Simulation summary

Task: estimate the PBEsol result for Sc₂InAlN₄ in R3̄m.
Answer: second-order elastic constant C13 102.9 GPa, second-order elastic constant C33 422.8 GPa, second-order elastic constant C44 107.1 GPa, isotropic Poisson ratio (VRH) 0.257, polycrystalline longitudinal sound velocity 8.280 km s⁻¹ and transverse wave speed cT in a polycrystalline solid 4.736 km s⁻¹

Task: estimate the HSE03 result for CSi₁₃ in R3.
Answer: computed minimum direct energy gap 1.784 eV

Task: estimate the PET-OMAD-S+D3(BJ) (machine-learned potential) result for AgBiI₄ in Imma.
Answer: volume 33.5 A^3/atom

Q: What does PET-MAD-S 1.6 (machine-learned potential) give for LuAl₃C₃ in P6₃/mmc?
A: The compression modulus is 150 GPa.

Q: What does PBEsol give for Ba₂SbNbO₆ in Amm2 (pressure: 7.5 GPa)?
A: The computed band gap Eg is 0.00 eV.

Q: What does PET-MAD-S 1.6+D3(BJ) (machine-learned potential) give for a two-dimensional crystal of HfSSe?
A: The mean 2D Young's modulus is 69.89 N/m.

Task: estimate the PBE result for FePd₆Au in P4/mmm.
Answer: computed band gap Eg 0.00 eV

Q: What does HSE06@PBE give for CdZn₃S₄ in P3m1 (sheared by +2.25% between the [0001] and [112̄0] axes)?
A: The computed band gap Eg is 2.50 eV.
As measured, Cd0.25Zn0.75S (alloy, P63mc) has a band gap of 3.2 eV (film, optical absorption).

Q: What does LDA give for LaCrGe₃ in P6₃/mmc ((101̄0) in-plane biaxial strain of -1.5%)?
A: The magnetic moment is 0.22 μB/atom.
In the lab, unstrained LaCrGe3 (hexagonal, P63/mmc) shows a saturation moment per atom of 0.25 μB.

Q: What does HSE06@PBE give for GaAl₂P₃ in Cc?
A: The computed band gap Eg is 2.36 eV.

Q: What does PW91 give for GeZrN₂ in P6̄m2?
A: The lowest q = 0 optical phonon frequency ν_opt (minus sign if imaginary) is -263.0 cm^-1.

Q: What does PET-MAD-S 1.6+D3(BJ) (machine-learned potential) give for WS₂ in P6₃/mmc (uniaxial [112̄0] strain of +1%)?
A: The strain energy is 1.368 meV per atom and the tension-positive uniaxial stress is 2.398 GPa.

Q: What does PET-OMAD-S+D3(BJ) (machine-learned potential) give for α-quartz SiO₂ in P3₂21 ((0001) in-plane biaxial strain of +2%)?
A: The volume is 12.8 A^3/atom.
Measurements on unstrained SiO2 (P3221) find a volume of 12.54 Å³/atom (diffraction).

Q: What does HSE06@PBE give for Ge₂SSe in Amm2?
A: The computed band gap Eg is 1.16 eV.
When Ge2SSe (alloy, Pnma) is measured, the band gap is 1.38 eV (polarised absorption and photoreflectance).

Q: What does PBEsol give for CaV2O6 in C2/m?
A: The computed band gap Eg is 2.80 eV.

Task: estimate the HSE06 result for Ga₅InN₆ in R3.
Answer: computed minimum direct energy gap 2.591 eV

Task: estimate the PBEsol+D3(BJ) result for Ga8Se7S in P3m1 (-3.6% biaxial strain in the (0001) plane, other dimensions held).
Answer: computed band gap Eg 1.12 eV

Q: What does PBE give for Mn₃Fe₃C in Fd3̄m?
A: The highest spin magnetic moment among all atomic sites is 2.330 μB.

Q: What does LDA give for KRbSn2O3 in R-3m?
A: The formation energy from the elements is -1.65 eV atom⁻¹.

Task: estimate the PBE result for Pb₂ZrHfO₆ in P4mm.
Answer: hole eff. mass (directional harmonic avg.) 0.589 m0

Q: What does HSE06@PBE give for CdI2-type SnSe₂ ([11̄00] axis strained by +2%, remaining dimensions unchanged)?
A: The computed band gap Eg is 0.86 eV.
Experiment gives unstrained SnSe2 (P-3m1) a band gap of 1.31 eV (indirect absorption edge at 5-300 K).

Task: estimate the PBE result for Cd₃HgZn₂S₆ in Cm.
Answer: volume 24.2 A^3/atom

Task: estimate the PBE result for ferroelectric LiTaO₃ in R3c (uniaxial [112̄0] strain of -0.75%) (remark: without LO-TO splitting).
Answer: highest phonon wavenumber at q = 0 (without LO–TO splitting) 885 cm^-1

Task: estimate the CHGNet 0.3.0 (machine-learned potential) result for α-Hf.
Answer: volume 22.4 A^3/atom
Experiment gives it a volume of 22.35 Å³/atom (diffraction).

Task: estimate the r²SCAN result for zinc-blende AlP in F4̄3m ([110] axis strained by +3.6%, remaining dimensions unchanged) (remark: without LO-TO splitting).
Answer: highest phonon wavenumber at q = 0 (without LO–TO splitting) 428 cm^-1
In experiments on unstrained AlP (F-43m), the zone-centre TO phonon is 54.6 meV, or 440 cm⁻¹ (300 K).

Task: estimate the PET-OMat-S (machine-learned potential) result for PdCrO₂ in C2/m ((001) in-plane biaxial strain of +1.5%).
Answer: volume 12.1 A^3/atom

Q: What does PBEsol give for sillimanite (Al₂SiO₅) ([001] axis strained by +2%, remaining dimensions unchanged)?
A: The average nearest-neighbour interatomic distance is 1.692 Å, the minimum first-shell distance around Si is 1.593 Å and the maximum first-shell bond length around silicon is 1.660 Å.

Q: What does r²SCAN give for ZrHfO₄ in P4̄m2?
A: The D_calc is 8.306 g/cm³, the average nearest-neighbour interatomic distance is 2.064 Å, the cell parameter a is 3.582 Å, the unit-cell parameter c is 5.200 Å and the ⟨dNN⟩ (Hf site, 4-fold coordination) is 2.057 Å.

Q: What does PBE give for H₂HfWO₆ in R3̄?
A: The computed band gap Eg is 2.14 eV.

Q: What does HSE06@PBE give for WSTe in R3m?
A: The computed minimum direct energy gap is 2.193 eV.

Q: What does r²SCAN give for Al₄Se₃S in P3m1 ((0001) plane strained biaxially by +3%, remaining dimensions unchanged)?
A: The effective mass of electrons is 0.69 m0.

Task: estimate the PBE+D3(BJ) result for BiSbSe₂Te in R3m ((0001) in-plane biaxial strain of -1.2%).
Answer: strain energy 2.078 meV per atom and average in-plane stress (σxx + σyy)/2 (tensile > 0) -0.971 GPa